Simulation summary

TiNiCu$_2$ (P4/nmm) was studied in DFT-PBEsol, where its computed band-gap energy equals 0.00 eV.

TiTa2VS8 (P2/m) was studied in BEEF-vdW, where its net spin moment equals 0.14 μ_B/atom.

Within PET-OMat-S+D3(BJ) (machine-learned potential), C$_{18}$H$_{10}$Te$_4$ (P-1) (at 3 GPa) (remark: without LO-TO splitting) is found to have a highest phonon wavenumber at q = 0 (without LO–TO splitting) of 3207 1/cm.

Within DFT (LDA), Mg$_2$CdH$_6$ (Fm-3m) is found to have a computed band-gap energy of 0.00 eV.

In$_2$GaSb$_3$ (C2/c) was studied in PET-MAD-S 1.6 (machine-learned potential), where its ΔE$_f$ equals 0.00 eV/atom.

PtSi$_4$ (Ccce) (at 5 GPa) was studied in DFT (LDA), where its near-Fermi-level density of states (DOS, window half-width ≈ 0.2 eV) equals 0.107 states/eV per atom.

Within rev-vdW-DF2, boron monoselenide (P6$_3$/mmc) is found to have a ΔE$_f$ of 0.99 eV/atom.

Within DFT-r2SCAN, PtF2 (P42/mnm) (remark: doubtful: a missing or small moment may come from starting with too little spin, or none) is found to have a near-Fermi-level density of states (DOS, window half-width ≈ 0.2 eV) of 0.761 states/eV per atom.

Within DFT-HSE06, GdOH (R-3m) (fixed AcOH cell) is found to have a highest spin moment of any atom of 6.856 μ_B.

Experiment gives PbSe (rocksalt, Fm-3m) a smallest direct gap of 0.29 eV (300 K, direct). PbSe (R3m) was studied in DFT-HSE06, where its computed smallest valence-to-conduction band gap at the same k-point equals 2.108 eV.

Fe$_2$Pt$_7$ (P-31m) (uniaxial strain ∥ [0001]: +0.5%) was studied in MACE-MPA-0 (machine-learned potential), where its mean atomic volume equals 15.1 Å³ per atom.

Within HSE06+D3, C$_3$Cl$_3$N$_3$ (C2/c) (at 2 GPa) is found to have a conduction-band effective mass of 1.98 m_0.

Zr$_3$SiAs (Cmcm) was studied in DFT-PBEsol, where its Debye temperature derived from elastic moduli equals 322.9 K.

Within PET-OMat-S (machine-learned potential), MoPd$_3$Si$_5$ (P3m1) is found to have a minimum optical phonon frequency ω$_{min}$ at the Γ point (imaginary modes negative) of 41.26 1/cm.

Hf$_3$GeC$_2$ (P6$_3$/mmc) was studied in DFT-PBEsol, where its near-Fermi-level density of states (DOS, window half-width ≈ 0.4 eV) equals 0.256 states/eV per atom.

Bi$_4$S$_3$Te$_3$ (Cm) (+1.5% (0001) biaxial strain) was studied in r2SCAN+D3(BJ), where its conduction-band effective mass equals 0.25 m_0.

Within mTASK, K$_4$Li$_2$AlGaP$_4$ (I222) (at 8 GPa) is found to have a computed smallest valence-to-conduction band gap at the same k-point of 3.458 eV.

C$_{14}$H$_{24}$N$_2$NiO$_{15}$P$_4$ (C2/c) (+1% (001) biaxial strain) was studied in DFT-r2SCAN, where its highest spin moment of any atom equals 1.687 μ_B.

Within DFT-HSE06, Li$_7$Ag$_2$ (P-31m) is found to have a C33 of 43.22 GPa, a C44 of 7.03 GPa, a ν (Hill average) of 0.332, a longitudinal sound speed in the polycrystalline material of 3.545 km s⁻¹, a transverse acoustic velocity v$_T$ in polycrystalline form of 1.778 km s⁻¹ and a Debye temperature derived from elastic moduli of 227.0 K.

tetragonal Bi2RuNiO6 (P4/mmm) was studied in DFT-r2SCAN, where its computed band-gap energy equals 0.00 eV.

AgAuNiIn (P3m1) was studied in DFT-r2SCAN, where its ΔE$_f$ equals 0.12 eV/atom.

Within DFT-HSE06, Mn$_6$Fe$_3$Co$_2$Ni (Cm) (Cm-type order, 33% pairs of dissimilar atoms) is found to have a computed band-gap energy of 0.00 eV.

Within DFT-r2SCAN, Mo$_4$Co$_3$Ir (Pmm2) (at 6 GPa) is found to have a mean atomic volume of 13.0 Å³ per atom.

K$_2$SnH$_5$F (I4mm) was studied in DFT-r2SCAN, where its strong-absorption edge at α = 10 × 10⁴ cm⁻¹ equals 4.991 eV, its spectral reflectance at 589 nm equals 7.554 %, its RI at 589 nm equals 1.758, its optical extinction coefficient at a wavelength of 589 nm equals 0.000, its RI at 193 nm equals 2.136 and its optical extinction coefficient at a wavelength of 193 nm equals 0.902.

HgCd$_4$Se$_5$ (I-4) was studied in PET-OMAD-S (machine-learned potential) (remark: without LO-TO splitting), where its highest phonon wavenumber at q = 0 (without LO–TO splitting) equals 189 1/cm.

Within DFT-HSE06, MnCuCoAl (F-43m) is found to have a ΔE$_f$ of -0.34 eV/atom.

Within HSE06+D3, YAlCl$_6$ (C2) (-2% (001) biaxial strain) is found to have a mean atomic volume of 26.2 Å³ per atom.

As measured, TaO2 (I41/a) has a volume of 11.31 Å³/atom (diffraction). Within DFT-r2SCAN, rutile tantalum(IV) oxide (P4$_2$/mnm) is found to have a mean atomic volume of 11.7 Å³ per atom.

Pt3AgCu4 (P2/m) was studied in WC, where its near-Fermi-level density of states (DOS, window half-width ≈ 0.2 eV) equals 0.399 states/eV per atom.

Within r2SCAN+D3(BJ)-ATM, C$_7$H$_5$NO$_5$ (P-1) (-1.5% (001) biaxial strain) is found to have a hole effective mass m$_h$* harmonically averaged over directions of 2.582 m_0.

Within PET-OMat-S (machine-learned potential), Mg$_2$HfZrIr$_2$Ga$_2$ (P-4m2) is found to have a bulk modulus B of 124 GPa.

Ca$_2$TiO$_4$ (P4$_1$22) (+1.5% uniaxial deformation along [001], cell otherwise fixed) was studied in DFT-r2SCAN, where its conduction-band effective mass equals 1.48 m_0.